{"compound": "HfGeSi4O12", "space_group": "C2, monoclinic", "method": "HSE06", "theoretical band-gap energy [eV]": 6.52}
{"compound": "smithsonite (ZnCO3)", "space_group": "R-3c", "method": "PBEsol", "static k value": 10.0, "lab value": "static permittivity = 9.5 (smithsonite)"}
{"compound": "TiSiN", "space_group": "I41md", "system": "+0.8% biaxial strain in the (001) plane", "method": "PBE", "mean density of states in a window of roughly ±0.2 eV centred on E_F [states/eV per atom]": 0.579, "degree of spin polarisation around E_F [%]": 13.83, "maximum site-projected spin moment [μ_B]": 0.475, "E_strain [meV/atom]": 0.791, "average in-plane normal stress (+ tensile, − compressive) [GPa]": 1.887}
{"compound": "LaRu2Ge2", "space_group": "I4/mmm, tetragonal", "method": "r2SCAN", "V/N [Å³ per atom]": 18.8}
{"compound": "Nb2WMoS8", "space_group": "P3m1", "method": "r²SCAN+D3(BJ)", "a [Å]": 3.249, "cell length c [Å]": 24.46, "theoretical density [g cm⁻³]": 5.363, "⟨d_NN⟩ [Å]": 2.435, "shortest Mo nearest-neighbour distance [Å]": 2.418, "maximum first-shell Mo–neighbour separation r_max [Å]": 2.420}
{"compound": "TlGaPAs", "space_group": "P3m1, trigonal", "method": "PBEsol", "enthalpy of formation [eV/atom]": 0.00}
{"compound": "Cu2GaAlO4", "space_group": "P2/m, monoclinic", "system": "at 7.5 GPa", "method": "PBE+D3", "theoretical direct gap E_g,dir [eV]": 1.381}
{"compound": "LiBiBr4", "system": "atomically thin sheet", "method": "LDA", "electron affinity (EA) [eV]": 4.92}
{"compound": "L10 NiFe", "system": "+1.5% uniaxial strain along [001], other dimensions held", "method": "PBEsol", "net magnetization [μB per atom]": 1.64, "lab value": "unstrained Fe0.5Ni0.5 (alloy, Fm-3m): saturation moment per atom = 1.56 μB (single crystal, 300 K, disordered, volume magnetization)"}
{"compound": "ferroelectric LiNbO3", "system": "+1.6% uniaxial strain along [11-20]", "method": "HSE06", "theoretical band-gap energy [eV]": 4.83, "lab value": "unstrained LiNbO3 (R3c): band gap = 4.0 eV (approximate)"}
{"compound": "rock-salt VO", "space_group": "Fm-3m", "method": "PBEsol", "V/N [Å³ per atom]": 8.9, "lab value": "volume = 8.74 Å³/atom (diffraction)"}
{"compound": "V5CN4", "space_group": "R-3m, rhombohedral", "system": "+2% biaxial strain in the (11-20) plane", "method": "GFN1-xTB (tight binding)", "E_strain [meV/atom]": 6.746, "average in-plane normal stress (+ tensile, − compressive) [GPa]": 5.364}
{"compound": "Ag2PdO2", "space_group": "Immm", "method": "SevenNet-0 (machine-learned potential)", "V/N [Å³ per atom]": 14.4, "lab value": "volume = 13.56 Å³/atom (diffraction)"}
{"compound": "Pb2ScNbO6", "space_group": "P4/mmm, tetragonal", "method": "r2SCAN", "V/N [Å³ per atom]": 13.5}
{"compound": "ordered In0.25Ga0.75Sb", "space_group": "Amm2, orthorhombic", "method": "r2SCAN", "elastic-constant Debye temperature T_D [K]": 244.7}
{"compound": "RuNiSi4", "space_group": "R-3m, rhombohedral", "method": "MACE-MPA-0 (machine-learned potential)", "Hill-averaged shear modulus G_H [GPa]": 18.15, "Young's modulus (Voigt–Reuss–Hill average) [GPa]": 52.38, "c11 [GPa]": 172.1, "c12 [GPa]": 139.0, "c13 [GPa]": 135.7, "c33 [GPa]": 234.9}
{"compound": "Ca2Bi2O5", "space_group": "P21/c, monoclinic", "method": "PBE", "harmonic mean of the directional hole effective masses [mₑ]": 0.947}
{"compound": "Ni3In2Bi2", "space_group": "C2/m", "method": "PBEsol", "V/N [Å³ per atom]": 19.0}
{"compound": "SnSi6C7", "space_group": "R3m", "system": "at 2 GPa", "method": "PBEsol", "effective mass of electrons [mₑ]": 0.41}
{"compound": "AlB2-type VB2", "system": "-3% biaxial strain in the (0001) plane, other dimensions held", "method": "LDA", "theoretical band-gap energy [eV]": 0.00, "lab value": "unstrained VB2 (P6/mmm): band gap = 0 eV (a metal, no gap)"}
{"compound": "Ag2WO4", "space_group": "Fd-3m, cubic", "method": "PBEsol", "theoretical band-gap energy [eV]": 1.45, "lab value": "band gap = 3.21 eV (powder, diffuse reflectance)"}
{"compound": "Ge3S2Se", "space_group": "P-3m1, trigonal", "method": "r2SCAN", "c44 [GPa]": 69.01, "Poisson's ratio (Voigt–Reuss–Hill average)": 0.192, "speed of sound (longitudinal, polycrystalline) [km/s]": 5.247, "speed of sound (shear waves, polycrystal) [km/s]": 3.241, "elastic-constant Debye temperature T_D [K]": 389.1}
{"compound": "Sc2YAlO6", "space_group": "Cm, monoclinic", "method": "PBEsol", "Y-site bond length averaged over the 4 nearest neighbours [Å]": 2.176}
{"compound": "MgSnN2", "space_group": "P3m1, trigonal", "method": "PET-MAD-S 1.6 (machine-learned potential)", "bulk modulus [GPa]": 126}